Task: estimate the rev-vdW-DF2 result for La2NiTiO6 (space group P4/mmm) (6 GPa).
Answer: D(E) averaged from about 0.2 eV below to about 0.2 eV above E_F 0.188 states/eV per atom, DOS spin polarization near E_F 6.35 % and largest local magnetic moment (spin contribution) 0.356 Bohr magnetons
As measured, La2NiTiO6 (P21/c) at ambient pressure has an ordered moment of 2.05 μB (for Ni, 1.5 K, neutron powder diffraction).

Task: estimate the PET-OMat-S+D3(BJ) (machine-learned potential) result for LiAlI4 (space group P-4m2).
Answer: minimum optical phonon frequency ω_min at the Γ point (imaginary modes negative) 33.99 cm-1

Q: What does HSE06@PBE give for In3GaSe4 (space group P3m1) (+5.4% shear strain between [1-100] and [0001])?
A: The calculated band gap E_g is 0.92 eV.

Task: estimate the DFT (PBEsol) result for ordered Si0.125Ge0.875 (space group P-43m).
Answer: minimum optical phonon frequency ω_min at the Γ point (imaginary modes negative) 70.20 cm-1

Task: estimate the SCAN result for Mo3Pt (space group Pm-3m).
Answer: atomic volume 15.1 Å3/atom
As measured, Mo3Pt (Pm-3n) has a volume of 15.50 Å³/atom (diffraction).

Task: estimate the DFT (PBE) result for InGaBi2 (space group P3m1) (on the lattice of InGaSb2).
Answer: nearest-neighbor distance averaged over all atoms 2.748 Å and mean distance d_avg of the 4 nearest atoms from the Bi site 2.787 Å

Task: estimate the DFT (r2SCAN) result for ordered Cd0.2Zn0.8S (space group I-4m2).
Answer: m_e* 0.19 mₑ

Task: estimate the DFT (PBEsol) result for Li3Sb (space group Fm-3m) (+2.4% biaxial strain parallel to (111)).
Answer: m_e* 0.36 mₑ